Calculated properties

Mg4NbPd5 (P4/mmm), (110) surface, 8.3 Å film; r2SCAN+rVV10; work function: 4.18 eV
Cr₁₅Sb (Cm), middle pair; r2SCAN meta-GGA (remark: doubtful: the cell, or its vacuum, may be too small for this result); interaction energy of the pair (negative for attraction): -0.237 eV
Y₈CuSe₇ (I4/mmm); GGA-PBEsol; density of states within about 0.4 eV of the Fermi level: 0.479 states/eV per atom
TaV₅W₆ (Immm); GGA-PBEsol; density of states within about 0.4 eV of the Fermi level: 0.834 states/eV per atom; shear modulus (Hill average): 74.43 GPa; Young's modulus (Hill average): 204.0 GPa; Poisson's ratio (Hill average): 0.370; longitudinal speed of sound in a polycrystal: 4.975 km/s; transverse speed of sound in a polycrystal: 2.258 km/s
Ru2AuAl3 (P4/mmm), (110) surface, 10.9 Å film; HSE06 hybrid DFT; calculated band gap: 0.00 eV
NbGaF₆, thin (001)-oriented layer, ~13 Å thick, indexed on the ordered crystal's axes, outermost F replaced by Cl; HSE06 hybrid DFT; electron affinity: 4.03 eV
InGa4N5 (Imm2), P substituting for N (next to 2 Ga and 2 In), 1 in 15; HSE06 hybrid DFT; substitution energy: 1.72 eV
Ni5O8 (C2/m), neutral Ni vacancy (site 1 of 3), 26-atom cell; r2SCAN meta-GGA (remark: not the ground state); net spin moment of the cell: 7.997 μB; largest spin moment on one atom: 1.486 μB
RbBa2TaO5 (Immm); MACE-MPA-0 (machine-learned potential); shear modulus (Hill average): 31.53 GPa; Young's modulus (Hill average): 82.38 GPa; Poisson's ratio (Hill average): 0.306; longitudinal speed of sound in a polycrystal: 4.288 km/s; transverse speed of sound in a polycrystal: 2.266 km/s; elastic Debye temperature: 284.3 K
KVS2O8 (R-3), neutral O interstitial, 36-atom cell; GGA-PBEsol; net spin moment of the cell: 4 μB; largest spin moment on one atom: 1.345 μB
Fe₂CoPtNi₈ (P2/m), Mo_Fe center, 1/4 substitution; r2SCAN meta-GGA; density of states within about 0.4 eV of the Fermi level: 0.890 states/eV per atom; spin polarisation near the Fermi level: -45.87 %; net spin moment of the cell: 21.96 μB; largest spin moment on one atom: 3.143 μB
MgMn2SnO6 (R3), F substituting for O (site 1 of 2), 1 in 24; HSE06 hybrid DFT; lattice constant a: 5.180 Å; lattice constant c: 14.13 Å; mean distance from the doped site to its 4 nearest neighbours: 2.200 Å; change in volume per atom: 1.333 %
Mn₂CoZn, thin (110)-oriented layer, ~8 Å thick; r2SCAN meta-GGA; density of states within about 0.2 eV of the Fermi level: 0.636 states/eV per atom; spin polarisation near the Fermi level: -33.80 %; largest spin moment on one atom: 3.888 μB
B1 AlN, Ag_Al center, 1/27 substitution; WC (remark: doubtful: the moment doesn't fit the electron count, so bands are partly filled on this k-mesh); net spin moment of the cell: 1.515 μB; largest spin moment on one atom: 0.471 μB
WPt2 (Immm), Y substituting for Pt, 1 in 18; r2SCAN+D3(BJ)-ATM+SOC; density of states within about 0.4 eV of the Fermi level: 0.571 states/eV per atom
Sc₂Te₃ (R3̄); SevenNet-l3i5 (machine-learned potential); formation energy: -1.25 eV/atom
Cu₂AsCl(112̄0) (P3m1), 10.0 Å thin film; GGA-PBEsol (remark: doubtful); density of states within about 0.2 eV of the Fermi level: 0.354 states/eV per atom
Ca₃AuIn₃SiGe (P6̄); PET-MAD-S 1.6 (machine-learned potential); bulk modulus: 56 GPa
Ba₂Ca₇Se₃Te₆ (Cm); r2SCAN meta-GGA; hole mass (harmonic mean over directions): 0.417 m_e; energy of mixing from Ca3SeTe2 and Ba3SeTe2 in the P-3m1 structure: 38.01 meV/atom
Sb2SeTe2 (P-1), sheet, 1 layer; PBEsol+D3(BJ) (remark: doubtful: it includes the strain energy of another functional's geometry); formation energy: -0.01 eV/atom
ZrRhAu (I4mm), (100) surface, 8.5 Å film; r2SCAN+SOC; density of states within about 0.2 eV of the Fermi level: 0.599 states/eV per atom
Li₃ClI₂(100) (Imm2), 4.3 Å thin film; BEEF-vdW; calculated band gap: 4.64 eV
Cu₂₁SiGe₂ (Immm); GGA-PBEsol; calculated band gap: 0.00 eV
HfTiInAl (P4mm), Zr_Hf center, 1/8 substitution; r2SCAN+D3(BJ)-ATM; density of states within about 0.4 eV of the Fermi level: 0.689 states/eV per atom
YAlSi (P-62m); PET-MAD-S 1.6 (machine-learned potential); volume: 19.7 Å³/atom [expt.: YAlSi (Cmcm): volume = 19.57 Å³/atom (diffraction)]
Cs₂ThCl₆ (Fm3̄m), Rb_Cs center, 1/8 substitution; HSE06 hybrid DFT (remark: doubtful: it includes the strain energy of another functional's geometry); substitution energy: 0.26 eV
Zr₄Pt₄SiGe₃ (Pm); r2SCAN meta-GGA; mean distance from Si to its 9 nearest neighbours: 2.670 Å; mean distance from Ge to its 9 nearest neighbours: 2.714 Å
In₆Ga₂Te₃Se₅ (P3m1), neutral V_In center (site 3 of 6), 48-atom cell, μi = μi(pure element); rVV10; formation energy: 2.74 eV
alpha-SnSe (Pnma); r2SCAN+rVV10; volume: 27.4 Å³/atom [expt.: SnSe (Fm-3m): volume = 27.27 Å³/atom (diffraction)]
Ni₃Ge(100) (I4/mmm), 7.2 Å thin film; HISS (remark: doubtful: it includes the strain energy of another functional's geometry); surface energy: 2.05 J/m2
TiNi5, (010) film, about 10 Å thick, with Cu for the outermost Ni; optB86b-vdW; work function: 4.72 eV
YAlCO(112̄0) (R3̄m), 3.4 Å thin film; HSEsol; ionization potential: 3.73 eV